Computed values

According to PBEsol, B₃As₂Sb (Imm2) (-2.4% biaxial strain in the (010) plane) has a volume of 14 A^3/atom.
According to rVV10, WMo2S4Te2 (Cm) (+1% uniaxial strain along [010]) has a volume of 21 A^3/atom.
At the PET-OMat-S (machine-learned potential) level, CaYCu₂Ge₂ (P3̄m1) shows a volume of 20 A^3/atom.
At the HISS level, potassium metagallate (KGaO₂) (Pna2₁) shows a volume of 15 A^3/atom. When KGaO2 (Pbca) is measured, the volume is 15.07 Å³/atom (diffraction).
According to optB88-vdW, In2Si2S3O3 (P1) has a volume of 18 A^3/atom.
At the PBE0 level, MgBeZn₂O₄ (I4̄2m) shows a volume of 10 A^3/atom.
According to r2SCAN+SOC, Rb2HgF5 (P4/mmm) has a volume of 21 A^3/atom.
At the r2SCAN level, NaGaO2 (I-42d) shows a volume of 13 A^3/atom. When NaGaO2 (Pna21) is measured, the volume is 13.12 Å³/atom (diffraction).
At the PET-OMAD-S (machine-learned potential) level, GaAlP₂ (R3̄m) (+1% biaxial strain in the (0001) plane) shows a volume of 21 A^3/atom.
According to HSE06, CdSnZn₂Te₄ (I4̄) (+1.5% uniaxial strain along [001]) has a volume of 35 A^3/atom.
At the LDA level, PbZrO3 (P21/m) shows a volume of 13 A^3/atom. As measured, PbZrO3 (Pbam) has a volume of 14.27 Å³/atom (100 K, diffraction).
At the r2SCAN+D3(BJ)-ATM level, VZrS₃Se (Cm) shows a volume of 21 A^3/atom.
At the r2SCAN level, MgAu₂SiSe₄ (Pmn2₁) shows a volume of 25 A^3/atom.
According to PET-OMat-S (machine-learned potential), Li₂BaSnTe₂Se₂ (Fmm2) has a volume of 31 A^3/atom.
According to r2SCAN, LiCa₄B₃N₆ (Im3̄m) has a volume of 13 A^3/atom. When it is measured, the volume is 12.86 Å³/atom (diffraction).
According to PBEsol, Be₃Hg₅S₆Se₂ (P3m1) has a volume of 22 A^3/atom.
At the r2SCAN level, Ca₂CO₄ (Pnma) shows a volume of 12 A^3/atom.
At the PBEsol level, BeZnSeTe (Pmm2) (+1% uniaxial strain along [001]) shows a volume of 22 A^3/atom.
At the PBEsol level, MgGa₂GeN₄ (Pmm2) shows a volume of 12 A^3/atom.
At the r2SCAN level, InAlPAs (P4̄m2) shows a volume of 24 A^3/atom.
At the HISS level, strontium magnesium fluoride (SrMgF₄) (I4₁/a) shows a volume of 14 A^3/atom. As measured, SrMgF4 (P21) has a volume of 13.31 Å³/atom (298 K, diffraction).
According to r2SCAN, Sc₂HgIn (Fm3̄m) has a volume of 22 A^3/atom.
According to PET-OMat-S (machine-learned potential), DyNi4Sn (Cmmm) has a volume of 15 A^3/atom.
According to MACE-MPA-0 (machine-learned potential), CuIn2SnBi (P3m1) has a volume of 27 A^3/atom.
According to PBEsol, Ti₂NiAu (P4mm) (+2.4% biaxial strain in the (100) plane) has a volume of 15 A^3/atom.
According to MACE-MPA-0 (machine-learned potential), Y₂Ga (I4/mcm) has a volume of 27 A^3/atom.
According to HSE06, Ba₂CaS₃ (P3̄m1) has a volume of 29 A^3/atom.
According to r2SCAN, Hg₃CdSe₄ (R3m) has a volume of 29 A^3/atom.
At the SevenNet-0 (machine-learned potential) level, Cs2RbRhF6 (R-3) shows a volume of 21 A^3/atom.
At the MS1 level, TiCuAg (P6₃/mmc) shows a volume of 15 A^3/atom.
At the r2SCAN level, HgZn₃Se₂Te₂ (P3m1) (-1.5% uniaxial strain along [11-20]) shows a volume of 27 A^3/atom.
At the HSE06+D3(BJ) level, Ti₃Se₂S₄ (C2/m) shows a volume of 19 A^3/atom.